{"compound": "pyrite-type PbO2", "method": "HSE12s", "calculated band gap [eV]": 0.00, "expt.": "PbO2 (β, P42/mnm): optical gap = 1.7 eV"}
{"compound": "indium bismuth selenide In3BiSe", "space_group": "P21/m, monoclinic", "system": "(001) face, 9.6-Å-thick slab", "method": "HSE06", "calculated band gap [eV]": 0.00}
{"compound": "ordered GaSe0.5S0.5", "space_group": "Pm, monoclinic", "system": "two-dimensional (2D) nanosheet, 1-layer-thick film", "method": "HSE12s", "calculated band gap [eV]": 3.06}
{"compound": "CuGa2AsTe2", "system": "(100) thin film, around 10 Å in thickness, indices relative to the ordered structure's axes, outermost As exchanged for Sb", "method": "HISS", "calculated band gap [eV]": 0.60}
{"compound": "strontium niobium oxide Sr2NbO4", "space_group": "I4/mmm, tetragonal", "system": "(100) face, 8.0-Å-thick slab", "method": "HSE06", "calculated band gap [eV]": 0.00}
{"compound": "SrCa2Ir intermetallic", "space_group": "Cmcm, orthorhombic", "method": "HSE06", "calculated band gap [eV]": 0.00}
{"compound": "PdAgSn2 intermetallic", "system": "(11-20) thin film, with a thickness of about 10 Å", "method": "r2SCAN", "calculated band gap [eV]": 0.00}
{"compound": "CaAuZn3 intermetallic", "space_group": "Cmcm, orthorhombic", "system": "(110) face, 15.3-Å-thick slab", "method": "PBEsol", "calculated band gap [eV]": 0.00}
{"compound": "Ta4Ru3Al", "space_group": "P4/mmm", "system": "(110) surface, 8.5 Å film", "method": "PBEsol", "calculated band gap [eV]": 0.00}
{"compound": "La3PSe2 (001) surface", "space_group": "Immm, orthorhombic", "system": "6.4-Å-thick slab", "method": "HSEsol", "calculated band gap [eV]": 0.00}
{"compound": "iron cobalt nickel germanide Fe3CoNi2Ge3", "space_group": "Amm2, orthorhombic", "method": "r2SCAN", "calculated band gap [eV]": 0.00}
{"compound": "CuIrIn4 intermetallic", "space_group": "P4/mmm, tetragonal", "method": "MS-PBEl", "calculated band gap [eV]": 0.00}
{"compound": "cubic antiperovskite Ca3GeO", "space_group": "Pm-3m, cubic", "method": "BEEF-vdW", "remark": "doubtful: the gap is so narrow that the bands may be crossed or inverted", "calculated band gap [eV]": 0.06, "expt.": "Ca3GeO (Imma): band gap = 0.8 eV (powder, diffuse reflectance)"}
{"compound": "Pd2Cu intermetallic", "space_group": "I4/mmm, tetragonal", "system": "(101) face, 13.2-Å-thick slab", "method": "HISS", "calculated band gap [eV]": 0.00}
{"compound": "IrGa2 intermetallic", "space_group": "P-62m, hexagonal", "system": "(10-10) face, 18.4-Å-thick slab", "method": "HSE06", "calculated band gap [eV]": 0.00}
{"compound": "LiAgPbMnCl6", "space_group": "R3, rhombohedral", "method": "PBEsol", "calculated band gap [eV]": 1.85}
{"compound": "ordered Sn0.5Ge0.25Si0.25 (010) surface", "space_group": "Ama2, orthorhombic", "system": "12.1-Å-thick slab passivated with hydrogen", "method": "r2SCAN", "calculated band gap [eV]": 0.32}
{"compound": "Na2HgSnSe4", "space_group": "I-4", "system": "(100) surface, 16.8 Å film", "method": "AM05", "calculated band gap [eV]": 1.34}
{"compound": "Mg2Sc3Ni2 intermetallic", "system": "(110) thin film, around 11 Å in thickness, indices relative to the ordered structure's axes, outermost Mg exchanged for Cd", "method": "r2SCAN", "calculated band gap [eV]": 0.00}
{"compound": "Rb4AsI", "space_group": "C2/m, monoclinic", "method": "HSE06", "remark": "doubtful: the gap is so narrow that the bands may be crossed or inverted", "calculated band gap [eV]": 0.13}
{"compound": "TaCuZn2", "system": "(110) film, about 8 Å thick, with Au for the outermost Cu", "method": "PBEsol", "calculated band gap [eV]": 0.00}
{"compound": "Ti4Ru3Cu intermetallic", "space_group": "Fmmm, orthorhombic", "method": "SCAN+rVV10", "calculated band gap [eV]": 0.00}
{"compound": "ordered GaP0.5As0.5", "system": "(010) thin film, ~14 Å thick ({11-20} of the parent hexagonal lattice), outermost As replaced by N", "method": "HISS", "calculated band gap [eV]": 1.06}
{"compound": "Sn3Ge2Si", "space_group": "I-4m2, tetragonal", "method": "HSE06", "calculated band gap [eV]": 0.32}
{"compound": "Rb2HOBr", "space_group": "P21/m", "system": "(010) surface, 8.8 Å film", "method": "HSE06", "calculated band gap [eV]": 4.59}
{"compound": "potassium scandium ruthenium oxide KScRu2O6", "space_group": "Imm2, orthorhombic", "system": "(100) face, 5.6-Å-thick slab", "method": "HSE06", "calculated band gap [eV]": 1.53}
{"compound": "W3Cr2", "space_group": "P4/mmm", "system": "(110) surface, 4.3 Å film", "method": "r2SCAN+rVV10", "calculated band gap [eV]": 0.00}
{"compound": "LaNi2GeN (100) surface", "space_group": "Cmcm, orthorhombic", "system": "7.3-Å-thick slab", "method": "vdW-DF-C09", "calculated band gap [eV]": 0.00}
{"compound": "tin selenide Sn3Se4", "space_group": "C2/m, monoclinic", "system": "(110) face, 3.8-Å-thick slab", "method": "HSE06", "calculated band gap [eV]": 0.99}
{"compound": "InAlBP3 (110) surface", "space_group": "Pmn21, orthorhombic", "system": "10.5-Å-thick slab", "method": "HISS", "calculated band gap [eV]": 1.33}
{"compound": "Pt3Bi4Te2", "space_group": "P31m", "system": "(10-10) surface, 6.1 Å film", "method": "r2SCAN", "calculated band gap [eV]": 0.00}
{"compound": "FeCo2Pt", "space_group": "P4mm", "method": "PBEsol", "calculated band gap [eV]": 0.00}